First-principles data

## Cr3Si-type Nb3Sb, biaxial ε∥ = +2%, (111) plane
GGA-PBEsol results
density of electronic states g(E) within roughly 0.2 eV on either side of the Fermi level: 0.595 states/eV per atom
E_strain: 12.47 meV/atom
average in-plane stress (σxx + σyy)/2 (tensile > 0): 5.419 GPa

## AgIn (P4/mmm)
r²SCAN results
density of electronic states g(E) within roughly 0.2 eV on either side of the Fermi level: 0.316 states/eV per atom
average band velocity magnitude at EF: 12.44 10⁵ m/s

## Ni3Sn3Sb (Cm)
GGA-PBEsol results
density of electronic states g(E) within roughly 0.2 eV on either side of the Fermi level: 0.455 states/eV per atom

## Zn3PSb (Pmm2)
GGA-PBE results
density of electronic states g(E) within roughly 0.2 eV on either side of the Fermi level: 0.173 states/eV per atom

## MnSi (P63/mmc)
GGA-PBEsol results
density of electronic states g(E) within roughly 0.2 eV on either side of the Fermi level: 0.825 states/eV per atom
average band velocity magnitude at EF: 3.331 10⁵ m/s
spin polarization near EF: -27.27 %
highest spin moment of any atom: 2.442 μ_B
experiment: MnSi (cubic B20, P213): ordered moment = 0.4 μB (for Mn, 0 K)

## Bi2RuFeO6 (R3), (0001) in-plane biaxial strain of -3.6%, no out-of-plane cell relaxation
GGA-PBEsol results
density of electronic states g(E) within roughly 0.2 eV on either side of the Fermi level: 0.662 states/eV per atom
spin polarization near EF: 11.11 %
highest spin moment of any atom: 3.360 μ_B
E_strain: 45.36 meV/atom
average in-plane stress (σxx + σyy)/2 (tensile > 0): -17.27 GPa

## PtSb (P63/mmc), P = 7.5 GPa
LDA results
density of electronic states g(E) within roughly 0.2 eV on either side of the Fermi level: 0.404 states/eV per atom
average band velocity magnitude at EF: 7.835 10⁵ m/s

## CrTiZrN3 (Imm2)
GGA-PBE results
density of electronic states g(E) within roughly 0.2 eV on either side of the Fermi level: 0.356 states/eV per atom
spin polarization near EF: -17.21 %
highest spin moment of any atom: 2.118 μ_B

## NbMoN2 (P-3m1), [1-100], [0001] shear strain component = +4.5%
GGA-PBEsol results
density of electronic states g(E) within roughly 0.2 eV on either side of the Fermi level: 0.390 states/eV per atom
E_strain: 18.13 meV/atom
stress in shear: 12.71 GPa

## AgZn (Pm-3m), at the lattice parameters of AgCd
revPBE results
density of electronic states g(E) within roughly 0.2 eV on either side of the Fermi level: 0.289 states/eV per atom
average band velocity magnitude at EF: 13.98 10⁵ m/s

## TaNb2WRu2 (P4mm), -0.75% biaxial strain in the (110) plane
rev-vdW-DF2 results
density of electronic states g(E) within roughly 0.2 eV on either side of the Fermi level: 0.831 states/eV per atom

## RuPtNi2 (R-3m), at the lattice parameters of CoPtNi2
GGA-PBEsol results
density of electronic states g(E) within roughly 0.2 eV on either side of the Fermi level: 1.231 states/eV per atom
average band velocity magnitude at EF: 3.399 10⁵ m/s